DFT results

Y₃MnCo₂ (No. 141) by PBE → average volume per atom 19.6 Å^3/atom
CrFeB₈ (No. 10), ε_[100] = -3%, uniaxial by PBEsol → average volume per atom 7.0 Å^3/atom
CdMn₂Te₃ (No. 156), ε_[0001] = -2%, uniaxial by PBE → average volume per atom 25.4 Å^3/atom
W (No. 229), +1.5% biaxial strain parallel to (110) by PBE → average volume per atom 16.4 Å^3/atom [experimental value: unstrained W (Im-3m): volume = 15.85 Å³/atom (298 K, diffraction)]
GeScSbSe₂Te₂ (No. 119) by PBE → average volume per atom 28.5 Å^3/atom
w-InN, ε_[1-100] = -0.75%, uniaxial by LAK → average volume per atom 16.2 Å^3/atom [experimental value: unstrained InN (P63mc): volume = 15.39 Å³/atom (diffraction)]
Sn₃SSeTe (No. 156) by r2SCAN+rVV10 → average volume per atom 27.7 Å^3/atom
ordered Hf₀.₅Zr₀.₅As₂ (No. 31) by LDA → average volume per atom 18.1 Å^3/atom
K2CoNiF6 (P4/mmm), +1% biaxial strain in the (001) plane by MACE-MPA-0 (machine-learned potential) → average volume per atom 14.1 Å^3/atom
cubic Y₂O₃ by PBEsol → average volume per atom 14.7 Å^3/atom [experimental value: volume = 14.89 Å³/atom (diffraction)]
Sn4S2SeTe (C2/m), +1% biaxial strain in the (100) plane by PBE → average volume per atom 28.1 Å^3/atom
Fe2Co3Pd3 (P4mm) by PBEsol → average volume per atom 12.3 Å^3/atom
GaAl2As2Sb (P3m1) by LDA → average volume per atom 24.3 Å^3/atom
NbC (No. 194) by r2SCAN → average volume per atom 13.2 Å^3/atom [experimental value: NbC (Fm-3m): volume = 11.16 Å³/atom (diffraction)]
α-GeSe (Pnma) by rVV10 → average volume per atom 25.0 Å^3/atom [experimental value: volume = 22.91 Å³/atom (diffraction)]
MgO (No. 216) by SevenNet-0 (machine-learned potential) → average volume per atom 12.3 Å^3/atom [experimental value: MgO (Fm-3m): volume = 9.34 Å³/atom (diffraction)]